Calculated properties

the magnesium calcium fluoride MgCa$_2$F$_6$ (P$\bar{3}$1m) was studied in r2SCAN, where its mean atomic volume equals 13.4 Å3/atom.
Within PET-OMat-S (machine-learned potential), the ruthenium copper bismuth oxide RuCuBi$_2$O$_6$ (R3) (4 GPa) (remark: not the ground state) is found to have a mean atomic volume of 12.5 Å3/atom.
Within rMS-RPBEl, WPt3 (I4/mmm) is found to have a mean atomic volume of 15.0 Å3/atom.
the Ti-Ir-Rh-Cu compound TiIrRhCu (Pmmm) was studied in vdW-DF-C09, where its mean atomic volume equals 13.4 Å3/atom.
GaAs (gallium(III) arsenide) (P6$_3$/mmc) was studied in GFN1-xTB (tight binding), where its mean atomic volume equals 19.8 Å3/atom. Experimentally, GaAs (F-43m) has a volume of 22.59 Å³/atom (diffraction).
HfTiO6 (Pm) was studied in HSE06+D3(BJ), where its mean atomic volume equals 10.6 Å3/atom.
Ba$_2$OTe (P4/nmm) was studied in r2SCAN, where its mean atomic volume equals 32.4 Å3/atom. Experimentally, it has a volume of 31.49 Å³/atom (200 K, diffraction).
the yttrium gallium selenide YGaSe$_2$ (R$\bar{3}$m) was studied in HSE06, where its mean atomic volume equals 26.6 Å3/atom.
Within TM, the barium gold antimonide BaAu$_2$Sb$_2$ (P2$_1$/m) is found to have a mean atomic volume of 25.8 Å3/atom.
the molybdenum iridium silicide Mo$_2$IrSi$_3$ (P4/mmm) (+3% (110) biaxial strain) was studied in AM05, where its mean atomic volume equals 13.7 Å3/atom.
Within HSE06, MnP-type nickel germanide is found to have a mean atomic volume of 13.2 Å3/atom. Experiment gives NiGe (Pnma) a volume of 13.40 Å³/atom (diffraction).
the Rh-Ni-Zn compound RhNi$_2$Zn$_3$ (P4/mmm) was studied in r2SCAN+rVV10, where its mean atomic volume equals 12.0 Å3/atom.
the Ba-Sr-Ag-Ga compound BaSrAg$_2$Ga$_6$ (Amm2) was studied in r2SCAN, where its mean atomic volume equals 22.1 Å3/atom.
Within LDA, TaV$_2$SiC$_4$ (P3m1) (4.5 GPa) is found to have a mean atomic volume of 11.1 Å3/atom.
Within optB88-vdW, CaLa2Ir (R3m) (at 6 GPa) is found to have a mean atomic volume of 30.1 Å3/atom.
Within LDA, CaSO$_4$ (calcium sulphate) (I4$_1$/amd) is found to have a mean atomic volume of 11.8 Å3/atom. Experimentally, CaSO4 (Cmcm) has a volume of 12.73 Å³/atom (diffraction).
the Sr-La-Au-In compound SrLaAuIn (F$\bar{4}$3m) was studied in PBEsol, where its mean atomic volume equals 28.3 Å3/atom.
Within PET-MAD-S 1.6 (machine-learned potential), Ca$_4$AsSeSCl (I$\bar{4}$m2) (uniaxial [100] strain of +1%) is found to have a mean atomic volume of 25.5 Å3/atom.
BaSrZnAsSb (Pm) was studied in HSE06, where its mean atomic volume equals 33.5 Å3/atom.
Within MACE-MPA-0+D3(BJ) (machine-learned potential), ThSe$_2$Cl$_2$ (C2/m) (-1.5% (001) biaxial strain) is found to have a mean atomic volume of 28.2 Å3/atom.
BaPd2Au (R-3m) was studied in PET-OMAD-S (machine-learned potential), where its mean atomic volume equals 24.0 Å3/atom.
Within PBEsol, ZnSnP$_2$ (zinc tin phosphide) (P$\bar{4}$m2) is found to have a mean atomic volume of 22.3 Å3/atom.
Cs2N3Br (P4/mbm) was studied in revTPSS, where its mean atomic volume equals 28.5 Å3/atom.
HfZrSe$_3$Te (P3m1) was studied in r2SCAN+rVV10, where its mean atomic volume equals 26.8 Å3/atom.
Within optB86b-vdW, Sr3Sc2O7 (I4/mmm) is found to have a mean atomic volume of 14.5 Å3/atom.
Within rVV10, GeO2 (Cmc21) is found to have a mean atomic volume of 11.2 Å3/atom. As measured, GeO2 (P42/mnm) has a volume of 9.23 Å³/atom (diffraction).
Within MACE-MPA-0 (machine-learned potential), BiO$_2$ (bismuth tetroxide) (C2/c) is found to have a mean atomic volume of 15.0 Å3/atom. Experiment gives it a volume of 13.98 Å³/atom (diffraction).
ZnO (zinc(II) oxide) (R3m) (uniaxial [0001] strain of +1.5%) was studied in Tersoff (force field), where its mean atomic volume equals 11.9 Å3/atom. When unstrained ZnO (P63mc) is measured, the volume is 11.80 Å³/atom (diffraction).
the zirconium tantalum nitride ZrTaN (P4/nmm) was studied in PET-OMat-S (machine-learned potential), where its mean atomic volume equals 14.6 Å3/atom.
Within HSE06, the Sr-Cd-Sn compound SrCdSn (P6$_3$mc) is found to have a mean atomic volume of 29.3 Å3/atom.
Within PET-MAD-S 1.6 (machine-learned potential), Cu$_2$HgGeTe$_2$SSe (Cm) (uniaxial [001] strain of +2.4%) is found to have a mean atomic volume of 25.3 Å3/atom.
Within SevenNet-l3i5 (machine-learned potential), the strontium iridium gallium nitride Sr$_2$IrGaN (P4/mmm) is found to have a mean atomic volume of 23.2 Å3/atom.